DFT results

[SevenNet-l3i5 (machine-learned potential)] β-MoGe2: volume = 15.4 Å³ per atom [measured: MoGe2 (Pnma): volume = 15.65 Å³/atom (diffraction)]
[MACE-MPA-0 (machine-learned potential)] PdNi (P63/mmc): formation energy per atom = 0.08 eV/atom